ZrPd6Pt (P4/mmm) was studied in DFT (r2SCAN), where its shear modulus equals 64.0 GPa, its Young's modulus equals 173 GPa, its Poisson ratio equals 0.35, its density equals 12.4 g/cm³, its hydrostatic bulk modulus equals 193 GPa and its universal anisotropy index equals 1.1.
Cu2HgSiTe2Se2 (C2, monoclinic) was studied in r2SCAN+rVV10, where its shear modulus equals 24.2 GPa, its Young's modulus equals 64.4 GPa, its Poisson ratio equals 0.33, its density equals 6.44 g/cm³, its hydrostatic bulk modulus equals 62.5 GPa and its universal anisotropy index equals 0.94.
Within DFT (r2SCAN), Sr3In2F12 (P4/mbm, tetragonal) is found to have a shear modulus of 22.8 GPa, a Young's modulus of 62.0 GPa, a Poisson ratio of 0.36, a density of 5.27 g/cm³, a hydrostatic bulk modulus of 73.5 GPa and a universal anisotropy index of 2.0.
Within DFT (r2SCAN), YNb2Fe9 (R-3m, rhombohedral) is found to have a shear modulus of 87.9 GPa, a Young's modulus of 221 GPa, a Poisson ratio of 0.26, a density of 7.68 g/cm³, a hydrostatic bulk modulus of 150 GPa and a universal anisotropy index of 0.11.
Within DFT (r2SCAN), Zr2BSe (R-3m, rhombohedral) is found to have a shear modulus of 94.4 GPa, a Young's modulus of 229 GPa, a Poisson ratio of 0.21, a density of 6.41 g/cm³, a hydrostatic bulk modulus of 134 GPa and a universal anisotropy index of 0.28.
Within r2SCAN+U, CaV4O8 (Cm) is found to have a shear modulus of 38.1 GPa, a Young's modulus of 95.5 GPa, a Poisson ratio of 0.25, a density of 4.25 g/cm³, a hydrostatic bulk modulus of 35.8 GPa and a universal anisotropy index of 6.5.
Within DFT (r2SCAN), Sr2Ag3Au (Cm, monoclinic) is found to have a shear modulus of 19.9 GPa, a Young's modulus of 52.7 GPa, a Poisson ratio of 0.33, a density of 7.64 g/cm³, a hydrostatic bulk modulus of 49.3 GPa and a universal anisotropy index of 0.37.
Within DFT (r2SCAN), CsNa2CuO2 (I4/mmm, tetragonal) is found to have a shear modulus of 8.7 GPa, a Young's modulus of 24.4 GPa, a Poisson ratio of 0.40, a density of 4.30 g/cm³, a hydrostatic bulk modulus of 41.6 GPa and a universal anisotropy index of 15.
Ti3FeCo2 (P-3m1) was studied in DFT (r2SCAN), where its shear modulus equals 90.0 GPa, its Young's modulus equals 225 GPa, its Poisson ratio equals 0.25, its density equals 6.62 g/cm³, its hydrostatic bulk modulus equals 152 GPa and its universal anisotropy index equals 0.02.
Within DFT (r2SCAN), Zr6CN3 (R3, rhombohedral) is found to have a shear modulus of 111 GPa, a Young's modulus of 280 GPa, a Poisson ratio of 0.27, a density of 6.79 g/cm³, a hydrostatic bulk modulus of 199 GPa and a universal anisotropy index of 0.06.
Within r2SCAN+U, lithium hexafluoroferrate (Pna2_1, orthorhombic) is found to have a shear modulus of 32.7 GPa, a Young's modulus of 83.3 GPa, a Poisson ratio of 0.27, a density of 3.15 g/cm³, a hydrostatic bulk modulus of 60.4 GPa and a universal anisotropy index of 0.18.
K3GeTe3 (C2/c) was studied in r2SCAN+rVV10, where its shear modulus equals 9.8 GPa, its Young's modulus equals 23.6 GPa, its Poisson ratio equals 0.20, its density equals 3.70 g/cm³, its hydrostatic bulk modulus equals 12.6 GPa and its universal anisotropy index equals 0.84.
Within DFT (r2SCAN), MnIrGe (P-62m, hexagonal) is found to have a shear modulus of 62.3 GPa, a Young's modulus of 166 GPa, a Poisson ratio of 0.33, a density of 12 g/cm³, a hydrostatic bulk modulus of 156 GPa and a universal anisotropy index of 0.38.
Within r2SCAN+rVV10, K2TlAs (P21/m) is found to have a shear modulus of 9.8 GPa, a Young's modulus of 24.9 GPa, a Poisson ratio of 0.27, a density of 4.29 g/cm³, a hydrostatic bulk modulus of 17.3 GPa and a universal anisotropy index of 1.1.
Within DFT (r2SCAN), ScMg2Pd5 (I4/mmm) is found to have a shear modulus of 53.9 GPa, a Young's modulus of 142 GPa, a Poisson ratio of 0.32, a density of 8.29 g/cm³, a hydrostatic bulk modulus of 129 GPa and a universal anisotropy index of 0.89.
Within DFT (r2SCAN), Sr2TiO(AsO4)2 (Cc) is found to have a shear modulus of 47.4 GPa, a Young's modulus of 122 GPa, a Poisson ratio of 0.29, a density of 4.67 g/cm³, a hydrostatic bulk modulus of 92.7 GPa and a universal anisotropy index of 0.72.
Within DFT (r2SCAN), TiFe4Sn (F-43m) is found to have a shear modulus of 82.5 GPa, a Young's modulus of 208 GPa, a Poisson ratio of 0.26, a density of 7.81 g/cm³, a hydrostatic bulk modulus of 143 GPa and a universal anisotropy index of 0.18.
BaSr14Ca (P4/mmm, tetragonal) was studied in DFT (r2SCAN), where its shear modulus equals 4.8 GPa, its Young's modulus equals 12.5 GPa, its Poisson ratio equals 0.30, its density equals 2.63 g/cm³, its hydrostatic bulk modulus equals 10.5 GPa and its universal anisotropy index equals 9.5.
La5Al4Br4 (I4/mcm, tetragonal) was studied in r2SCAN+rVV10, where its shear modulus equals 33.4 GPa, its Young's modulus equals 82.8 GPa, its Poisson ratio equals 0.24, its density equals 5.39 g/cm³, its hydrostatic bulk modulus equals 52.4 GPa and its universal anisotropy index equals 0.29.
V5GeB2 (I4/mcm, tetragonal) was studied in DFT (r2SCAN), where its shear modulus equals 173 GPa, its Young's modulus equals 415 GPa, its Poisson ratio equals 0.20, its density equals 6.40 g/cm³, its hydrostatic bulk modulus equals 229 GPa and its universal anisotropy index equals 0.07.
Within DFT (r2SCAN), Mo2Ru5SiB2 (P4/mbm, tetragonal) is found to have a shear modulus of 183 GPa, a Young's modulus of 460 GPa, a Poisson ratio of 0.26, a density of 10.2 g/cm³, a hydrostatic bulk modulus of 317 GPa and a universal anisotropy index of 0.09.
Within DFT (r2SCAN), MgZnSeS (R3m, rhombohedral) is found to have a shear modulus of 24.1 GPa, a Young's modulus of 64.0 GPa, a Poisson ratio of 0.33, a density of 3.66 g/cm³, a hydrostatic bulk modulus of 61.8 GPa and a universal anisotropy index of 1.1.
Within DFT (r2SCAN), HgCdOSe (Pca2_1, orthorhombic) is found to have a shear modulus of 14.1 GPa, a Young's modulus of 39.2 GPa, a Poisson ratio of 0.39, a density of 7.89 g/cm³, a hydrostatic bulk modulus of 59.5 GPa and a universal anisotropy index of 0.59.
Cs2AgCl3 (Pnma) was studied in r2SCAN+rVV10, where its shear modulus equals 7.6 GPa, its Young's modulus equals 20.2 GPa, its Poisson ratio equals 0.32, its density equals 3.94 g/cm³, its hydrostatic bulk modulus equals 18.9 GPa and its universal anisotropy index equals 0.40.
Within r2SCAN+rVV10, C11H17NO3 (P1, triclinic) is found to have a shear modulus of 6.3 GPa, a Young's modulus of 15.9 GPa, a Poisson ratio of 0.27, a density of 1.32 g/cm³, a hydrostatic bulk modulus of 10.8 GPa and a universal anisotropy index of 3.6.
Ta3Fe (P4/mmm, tetragonal) was studied in DFT (r2SCAN), where its shear modulus equals 73.5 GPa, its Young's modulus equals 197 GPa, its Poisson ratio equals 0.34, its density equals 15.3 g/cm³, its hydrostatic bulk modulus equals 203 GPa and its universal anisotropy index equals 0.13.
Within DFT (r2SCAN), ZrTi2Al5 (I4/mmm, tetragonal) is found to have a shear modulus of 85.8 GPa, a Young's modulus of 206 GPa, a Poisson ratio of 0.20, a density of 4.02 g/cm³, a hydrostatic bulk modulus of 115 GPa and a universal anisotropy index of 0.24.
BaCa2Ge3O9 (P-1) was studied in DFT (r2SCAN), where its shear modulus equals 38.4 GPa, its Young's modulus equals 99.1 GPa, its Poisson ratio equals 0.29, its density equals 4.48 g/cm³, its hydrostatic bulk modulus equals 79.0 GPa and its universal anisotropy index equals 0.33.
Within r2SCAN+U, chromium ferrite (P4_1, tetragonal) is found to have a shear modulus of 71.5 GPa, a Young's modulus of 191 GPa, a Poisson ratio of 0.34, a density of 5.11 g/cm³, a hydrostatic bulk modulus of 196 GPa and a universal anisotropy index of 0.09.
ScCoGa5 (P4/mmm, tetragonal) was studied in DFT (r2SCAN), where its shear modulus equals 60.3 GPa, its Young's modulus equals 152 GPa, its Poisson ratio equals 0.26, its density equals 6.81 g/cm³, its hydrostatic bulk modulus equals 105 GPa and its universal anisotropy index equals 0.15.
cubic double perovskite BYNO was studied in DFT (r2SCAN), where its shear modulus equals 84.9 GPa, its Young's modulus equals 214 GPa, its Poisson ratio equals 0.26, its density equals 6.06 g/cm³, its hydrostatic bulk modulus equals 148 GPa and its universal anisotropy index equals 0.22. Measurements on it find a Young's modulus of 217 GPa (nanoindentation) and a density of 6.11 g/cm³.
Within DFT (r2SCAN), cesium sulfamate (P2_1/c, monoclinic) is found to have a shear modulus of 9.0 GPa, a Young's modulus of 23.0 GPa, a Poisson ratio of 0.27, a density of 3.21 g/cm³, a hydrostatic bulk modulus of 15.7 GPa and a universal anisotropy index of 0.60.